Computed values

Formula  Symmetry  Functional  Result  experiment
Zn6Ga8Sn  R-3  r²SCAN  ε1 at 633 nm -43; imaginary dielectric function ε2(633 nm) 31  -
VFe4Ga  C2/m  r²SCAN  maximum ρλ over the transport axes 17.3 ×10⁻¹⁶ Ω m²; transport spin polarization Pt 55 %  -
CuAgAu2  I4/mmm  r²SCAN  ε″ (interband, 3 eV) 8.3; ε″ (interband, 5 eV) 4.7  -
dicalcium ruthenate  I4/mmm  r²SCAN  formation enthalpy -2.33 eV per atom  -
C12H6MnN2O4  C2/c  r2SCAN+rVV10  AFM–PM transition temperature TN 10 K; mean-field critical temperature 20 K; ΘCW -20 K; spin-wave bandwidth 2.0 meV; spin-wave velocity vsw (maximum) 1.2 km/s; slowest magnon speed 0.61 km/s  -
YGaNpO6  P-31c  r²SCAN  magnetic moment 0.11 μB per atom  -
AsTe2  Pnma  r2SCAN+rVV10  occupation n_5p per Te atom 4.0; occupied Te 5p band centre relative to EF -3.02 eV  -
Ca2Mn3O8  C2/m  r2SCAN+U  incompressibility 144 GPa  bulk modulus 136.8 GPa (monoclinic layered, 290 K, high-pressure neutron powder diffraction)